Calculated properties

RuIn2 [P4/mmm], neutral In vacancy, 24-atom cell | r2SCAN+D3(BJ) | density of states within about 0.4 eV of the Fermi energy 0.506 states/eV per atom
magnesium orthosilicate [Fd-3m], Mg-site Te, 1 in 8 | r2SCAN meta-GGA | computed largest energy gap near the Fermi level 2.970 eV | computed energy gap between occupied and unoccupied states 2.970 eV; vs experimental value: undoped Mg2SiO4 (Pnma): optical gap 8.4 eV (optical absorption and reflectivity)
(100)-oriented W4TaTi3 surface [Cmm2], 7.9 Å film | MACE-MPA-0 (machine-learned potential) | surface formation energy 2.70 J m⁻²
Pb3Sn3SeTe5 [P2/m], (110) surface, 7.7 Å film | HSE06 hybrid DFT | computed direct gap Eg,dir 1.114 eV
MnTi3O8 [Cm] | r2SCAN meta-GGA | magnetic moment 0.25 μ_B/atom
Sc10SbAs7Se2 [Pm] | DFT-LDA (remark: doubtful: it includes the strain energy of another functional's geometry) | ΔE_mix vs. I4/m Sc5Sb4Se and I4/m Sc5As4Se 13.38 meV/atom
Hf2IrAl8 [P4/mmm] | SCAN | density of states within about 0.4 eV of the Fermi energy 0.357 states/eV per atom
MoSc3N4 [P2/c] | PET-OMAD-S (machine-learned potential) (remark: without LO-TO splitting) | top zone-centre optical mode 642 cm^-1
Ga2In2PSb3 [Pmm2], Sb-site Si (site 3 of 3), 1 in 12 | DFT-LDA | computed energy gap between occupied and unoccupied states 0.000 eV
β-titanium | DFT (PBEsol) | density of states within about 0.4 eV of the Fermi energy 2.180 states/eV per atom
(100)-oriented Al2Ga3Sb5 surface [C2], 19.4 Å film | HSE06 hybrid DFT | computed direct gap Eg,dir 1.118 eV; vs experimental value: Al0.4Ga0.6Sb (alloy, F-43m): band gap 1.16 eV (300 K, cast ingot, p-type 8.6e17 to 2.8e18 cm-3, optical)
Hf2TaNbGe2 [Immm], (001) surface, 7.3 Å film | HSE06 hybrid DFT | work function 3.19 eV